Within HSE06@PBE, Sr6CN2Te (P4/mmm) is found to have a calculated band-gap energy of 0.75 eV.

Within PBEsol, intermetallic CoAg2Cu (Pmm2) (under biaxial strain of +1.5% in the (001) plane) is found to have a density of states within about 0.2 eV of the Fermi energy of 0.990 states/eV per atom, a spin polarization P close to the Fermi level of -70.11 %, a maximum atom-resolved spin moment of 1.645 μ_B, an E_strained − E_unstrained of 3.912 meV atom⁻¹ and a ⟨σ∥⟩ (tension positive) of 3.018 GPa.

Within r2SCAN, cubic Laves phase SrAl2 is found to have a min. optical phonon freq. at Γ (imag. as negative) of 134.1 cm^-1.

Within LAK, Sc2LuAlO6 (P-6m2) (at 3 GPa) is found to have an orientationally averaged effective hole mass (harmonic average) of 1.262 m_e.

Within r2SCAN, a nanosheet of ordered ZrS1.25Se0.75 (remark: doubtful) is found to have an effective mass of electrons of 0.45 m_e.

ordered Cd0.25Zn0.75Te (Cm) (12 GPa) was studied in PBE, where its volume per atom equals 24.3 Å^3/atom.

TaWMo2Se8 (tantalum tungsten molybdenum selenide) (P-6m2) ((11-20)-plane biaxial strain: -1.5%, cell clamped out of plane) was studied in GFN1-xTB (tight binding), where its calculated band-gap energy equals 0.00 eV.

Within r2SCAN+D4, CdZn3S4 (P3m1) (+1.5% biaxial strain in the (10-10) plane) is found to have a volume per atom of 21.0 Å^3/atom.

Within PBEsol, BaSrHfTiO6 (F-43m) (under biaxial strain of -1.6% in the (001) plane) is found to have a ⟨σ∥⟩ (tension positive) of -6.726 GPa.

Within PBE, ordered ReSe0.5Te1.5 (P3m1) is found to have a density of states within about 0.2 eV of the Fermi energy of 0.890 states/eV per atom, a spin polarization P close to the Fermi level of 23.96 % and a maximum atom-resolved spin moment of 0.529 μ_B.

wurtzite cadmium telluride (under biaxial strain of -0.8% in the (0001) plane) was studied in SevenNet-l3i5+D3(BJ) (machine-learned potential), where its volume per atom equals 34.5 Å^3/atom. When unstrained CdTe (F-43m) is measured, the volume is 34.01 Å³/atom (diffraction).

Within PET-OMAD-S (machine-learned potential), intermetallic MgCd2 (Fd-3m) (at the lattice parameters of MgZn2) is found to have a shear modulus (VRH average) of 69.67 GPa, a Hill-averaged Young's modulus of 189.1 GPa, an elastic modulus C11 of 277.9 GPa, an elastic modulus C12 of 190.9 GPa, an elastic modulus C44 of 95.52 GPa and a Poisson's ratio (Hill) of 0.357.

Within PBEsol+U, chromium vanadate (P-42_1m) (under biaxial strain of -1.2% in the (100) plane) is found to have a magnetization M of 0.50 μ_B/atom.

layered α-lithium aluminate was studied in PET-OMAD-S+D3(BJ) (machine-learned potential), where its volume per atom equals 7.8 Å^3/atom. Experiment gives LiAlO2 (P41212) a volume of 10.43 Å³/atom (345 K, diffraction).

Co3Te4 (cobalt telluride) (Fd-3m) was studied in MACE-MPA-0 (machine-learned potential), where its polycrystalline longitudinal sound velocity equals 4.375 km s⁻¹, its vt (polycrystal) equals 2.365 km s⁻¹ and its θD from elastic constants equals 284.5 K.

SrCaZr2O6 (strontium calcium zirconium oxide) (P4/mmm) was studied in MACE-MPA-0 (machine-learned potential), where its elastic modulus C11 equals 319.0 GPa, its elastic modulus C12 equals 80.90 GPa, its elastic modulus C13 equals 77.76 GPa, its elastic modulus C33 equals 322.0 GPa and its elastic modulus C44 equals -5.99 GPa.

Within LDA, Sr2TiMnO6 (strontium titanium manganese oxide) (Fm-3m) (+5.4% [001]/[110] shear strain) (remark: doubtful) is found to have an orientationally averaged effective hole mass (harmonic average) of 2.679 m_e.

Within MACE-MPA-0 (machine-learned potential), LiYSeTe (P3m1) is found to have a heat of formation of -1.50 eV/atom.

Within PBEsol, KBaH3 (Pm-3m) is found to have a heat of formation of -0.11 eV/atom.

Hg2SSe (P3m1) was studied in PET-OMat-S (machine-learned potential), where its volume per atom equals 28.9 Å^3/atom.

Within HSE06, CsCl-type CsAu (Pm-3m) is found to have a calculated direct band gap of 2.036 eV.

intermetallic NbWCo6 (P-6m2) (under biaxial strain of -1.2% in the (0001) plane) was studied in MACE-MPA-0 (machine-learned potential), where its volume per atom equals 11.7 Å^3/atom.

Within rigid-ion Morse (force field), SrTiO3 (Amm2) (at 1.5 GPa) is found to have a volume per atom of 12.0 Å^3/atom. In experiments on SrTiO3 (Pm-3m) at ambient pressure, the volume is 11.85 Å³/atom (diffraction).

8H-zinc sulfide (P6_3mc) (under biaxial strain of +1.2% in the (0001) plane) was studied in PBEsol, where its effective mass of electrons equals 0.17 m_e. As measured, unstrained ZnS (hexagonal (C6v)) has an electron mass of 0.28 m_e (single crystal).

KTiS2 (potassium titanium sulfide) (R-3m) (under biaxial strain of +1.5% in the (11-20) plane) was studied in PBEsol, where its density of states within about 0.2 eV of the Fermi energy equals 0.463 states/eV per atom, its average band velocity magnitude at EF equals 1.935 10⁵ m/s, its spin polarization P close to the Fermi level equals 58.06 % and its maximum atom-resolved spin moment equals 0.829 μ_B.

alpha-scandium was studied in LDA, where its volume per atom equals 22.9 Å^3/atom. Experiment gives it a volume of 25.00 Å³/atom (diffraction).

Within PBE, ZrGe3O8 (C222) (under biaxial strain of +1% in the (001) plane) is found to have an orientationally averaged effective hole mass (harmonic average) of 3.068 m_e, an E_strained − E_unstrained of 1.425 meV atom⁻¹ and a ⟨σ∥⟩ (tension positive) of 2.163 GPa.

TaNbC2 (P-6) (-3% biaxial strain in the (10-10) plane, other dimensions held) was studied in PBEsol, where its nearest-neighbor distance averaged over all atoms equals 2.116 Å, its shortest Nb–neighbor distance in the first coordination shell equals 2.134 Å and its longest Nb–X distance (X = first-shell neighbor) equals 2.145 Å.

ordered Al0.5Ga1.5O3 (R3) (at the lattice parameters of Sc3AlO6) was studied in r2SCAN, where its effective mass of electrons equals 0.23 m_e.

GeHf3C3Sn (P3m1) (at 6 GPa) was studied in PBEsol, where its volume per atom equals 16.8 Å^3/atom.

HfMoO5 (hafnium molybdenum oxide) (I4mm) was studied in r2SCAN (remark: doubtful: it includes the strain energy of another functional's geometry), where its heat of formation equals -2.67 eV/atom.

Sc2MgSnO6 (P-6m2) was studied in MACE-MPA-0+D3(BJ) (machine-learned potential), where its heat of formation equals -2.84 eV/atom.